Computed values

Compound	Symmetry	Case	experimental value	Method	Remark	Result
orthorhombic ZrRhGe(101)	Pnma	-	-	r2SCAN	-	E$_{ad}$ (intact H$_2$, r2SCAN) -0.32 eV
Ba3SrTa2O9	P63/mmc	-	-	HSE06	-	calculated electronic band gap 5.49 eV
cubic La$_{12}$Ni$_6$Ag	Im$\bar{3}$	-	-	r2SCAN	-	ρ$_{calc}$ 6.76 g/cm³; E$_{hull}$ (compound itself excluded from the hull) -7 meV/atom; cohesive energy E$_c$ 4.33 eV atom⁻¹; N(E$_F$) 0.94 per eV per atom
ilmenite-type ZnTiO$_3$	-	-	-	an optimally tuned hybrid (PBE-based)	-	tuned short-range Hartree–Fock exchange fraction 22.1 %; spread of the Wannier function used for tuning 1.07 Å²
CaTb2Se4	P2/m	(111) surface	-	r2SCAN+rVV10	4f levels left out	semi-local DFT electron affinity (EA) 3.93 eV; ionization potential (semilocal DFT) 5.32 eV
tetragonal CoIr$_3$	I4/mmm	-	-	r2SCAN	-	ρ$_{calc}$ 19.46 g/cm³; E$_{hull}$ (compound itself excluded from the hull) 3 meV/atom; cohesive energy E$_c$ 6.52 eV atom⁻¹; N(E$_F$) 0.73 per eV per atom
YCu	Pm-3m	-	band gap = 0 eV (B2 (CsCl type), a metal, no gap)	r2SCAN	-	calculated electronic band gap 0.00 eV
Na2PtTe2	Cmc21	-	-	r2SCAN+rVV10	-	ρ$_{calc}$ 6.16 g/cm³; E$_{hull}$ (compound itself excluded from the hull) 24 meV/atom; cohesive energy E$_c$ 3.46 eV atom⁻¹
LiSrIn4	Cmcm	-	-	r2SCAN+rVV10	-	heat of formation -0.40 eV atom⁻¹
orthorhombic Zr$_4$BN$_2$	Cmcm	-	-	r2SCAN	-	bulk modulus B$_0$ 199 GPa
orthorhombic BaZn$_2$O$_3$	Cmc2$_1$	pH: 7	-	a Pourbaix diagram (r2SCAN, with tabulated energies of ions and oxides)	-	Gibbs free energy relative to the stable Pourbaix phases at 1.23 V and pH 7 0.43 eV atom⁻¹; atomic fraction lost to dissolution or gas evolution at pH 7 and 1.23 V (excluding O and H) 100 %; volume of oxygen-bearing solid decomposition products relative to the original volume at 1.23 V and pH 7 0.0
orthorhombic PdPt$_{15}$Se$_{16}$	Fmmm	-	-	r2SCAN	-	heat of formation -0.38 eV atom⁻¹